RPBE run on TiMo2S6, 2D sheet, in the TiSn2S6 lattice finished: calculated band gap = 0.00 eV
vdW-DF-cx run on SrRuO3 in Imma finished: total magnetic moment per atom = 0.37 μ_B/atom; vs experiment: SrRuO3 (orthorhombic perovskite, Pnma): saturation moment per atom = 0.28 μB
vdW-DF-C09 run on CdPbO2 in P4mm, #99 finished: atomic volume = 16.6 Å3/atom
PBE run on ScCu2InO4 in P-3m1, -2% uniaxial strain along [1-100] finished: calculated direct gap Eg,dir = 0.979 eV
PBEsol run on Y2TaNbO8 in C2, +2.4% uniaxial strain along [100] finished: lattice constant a = 7.126 angstrom, cell parameter along the b axis = 10.86 angstrom, unit-cell edge length c = 5.084 angstrom, crystallographic density Dx = 6.593 g/cc, average nearest-neighbor distance ⟨dNN⟩ = 1.959 angstrom, minimum first-shell distance around Nb = 1.855 angstrom
rev-vdW-DF2 run on InB7N8 in Cmm2, at 2 GPa finished: atomic volume = 9.4 Å3/atom
r²SCAN run on In2RuFeO6 in R3, #146 (remark: doubtful) finished: total magnetic moment per atom = 0.40 μ_B/atom
PET-OMat-S (machine-learned potential) run on WMo2 in Fmmm, +2% uniaxial strain along [001] finished: atomic volume = 16.1 Å3/atom
SevenNet-l3i5+D3(BJ) (machine-learned potential) run on ordered Hf0.75Zr0.25S2 in Pmm2, #25 finished: E_form = -1.49 eV per atom
PBE run on ordered Ga0.5Al0.5N in Pmc21, #26, under uniaxial strain of -3% in the [010] direction finished: conduction-band effective mass = 0.24 m_0
PBE+D3(BJ) run on GaAlSe3 in Pmn21, #31 finished: conduction-band effective mass = 0.18 m_0
rev-vdW-DF2 run on Sn2Ge2Se3Te in Pm, +2.25% shear strain between [010] and [001] finished: total energy per atom referenced to zero strain = 0.609 meV atom⁻¹, shearing stress (τ) = 0.326 GPa
PBE run on WNi2Al in Fm-3m, #225 finished: lowest zone-center optical phonon frequency (negative if imaginary) = 145.6 cm^-1
SevenNet-l3i5 (machine-learned potential) run on Hg3Zn2S3Se2 in R3m, #160 finished: atomic volume = 25.7 Å3/atom
PBEsol run on ordered Sc0.5Al0.5N in P4/mmm, #123 finished: c33 = 404.8 GPa, c44 = 202.3 GPa
PBEsol run on TiCo6Ge3Si3 in P-6m2, #187, pressure: 6 GPa finished: density of states N(E) averaged over approximately EF ± 0.4 eV = 0.705 states/eV per atom, spin polarization P close to the Fermi level = -0.75 %, largest on-site spin moment = 0.241 μB
PBEsol run on Nb2O5 in I4/mmm, #139 finished: lattice constant a = 5.226 angstrom, unit-cell edge length c = 9.606 angstrom, crystallographic density Dx = 3.365 g/cc, average nearest-neighbor distance ⟨dNN⟩ = 1.904 angstrom, minimum distance from Nb to any other atom = 1.884 angstrom; vs experiment: Nb2O5 (phase not stated): density = 4.47 g/cm³ (theoretical (fully dense))
GFN1-xTB (tight binding) run on ordered Sn0.75Si0.25 in P-4m2, #115, under uniaxial strain of +0.8% in the [110] direction finished: atomic volume = 30.7 Å3/atom
MACE-MPA-0 (machine-learned potential) run on Pb2ZrTiO6 in P4mm (remark: doubtful: it relaxed to a cell whose proportions differ from the given one's by over 8%) finished: energy relative to the Pmm2 phase = -6.42 meV atom⁻¹
PBE run on PtAg3 in P2/m, #10, in the PtCu3 lattice finished: average nearest-neighbor distance ⟨dNN⟩ = 2.548 angstrom, ⟨dNN⟩ (Ag site, 14-fold coordination) = 2.752 angstrom
rVV10 run on cubic perovskite PbZrO3 finished: calculated band gap = 2.21 eV
PBEsol run on InGaN2 in P3m1 finished: atomic volume = 13.4 Å3/atom
SevenNet-l3i5 (machine-learned potential) run on Cr5P4I4 in P3m1 (remark: without LO-TO splitting) finished: maximum zone-center phonon frequency (no LO-TO splitting) = 425 cm^-1
PBEsol run on Na2HCl in R-3m, #166, under biaxial strain of +3% in the (0001) plane finished: total energy per atom referenced to zero strain = 4.489 meV atom⁻¹, average in-plane stress (σxx + σyy)/2 (tensile > 0) = 1.317 GPa
r²SCAN run on TiMoC in P3m1, #156 finished: calculated band gap = 0.00 eV
PBE run on HgCdSeTe in R3m, #160, in the HgZnSeTe lattice finished: average nearest-neighbor distance ⟨dNN⟩ = 2.660 angstrom, ⟨dNN⟩ (Cd site, 4-fold coordination) = 2.673 angstrom
WC run on wurtzite AlN in P63mc, #186 finished: atomic volume = 10.5 Å3/atom; vs experiment: volume = 10.43 Å³/atom (diffraction)
PBE run on CoNi2Fe2 in I4/mmm, #139, in the CoNi2Al2 lattice finished: direction-averaged ρλ = 9.030 10⁻¹⁶ Ω m², in-plane ρλ product = 8.088 10⁻¹⁶ Ω m², ρ0 × λ (∥ c) = 11.77 10⁻¹⁶ Ω m²
GW (G0W0@PBEsol) run on Sc3InN4 in P-43m finished: calculated band gap = 2.94 eV
PBEsol run on Cd2ZnSe3 in P3m1, -1.5% biaxial strain in the (11-20) plane finished: calculated direct gap Eg,dir = 0.574 eV; vs experiment: unstrained Cd2ZnSe3 (alloy, P63mc): band gap = 1.99 eV (295 K, photoluminescence)
MS2 run on tetragonal PbTiO3 in P4mm (remark: doubtful: it relaxed to a cell whose proportions differ from the given one's by over 8%) finished: E_form = -2.48 eV per atom; vs experiment: formation enthalpy = -1194 kJ/mol (298 K, Kubaschewski's thermochemical tables)
PBE+D3(BJ) run on InGaNSb in Pmm2 finished: lowest zone-center optical phonon frequency (negative if imaginary) = 55.34 cm^-1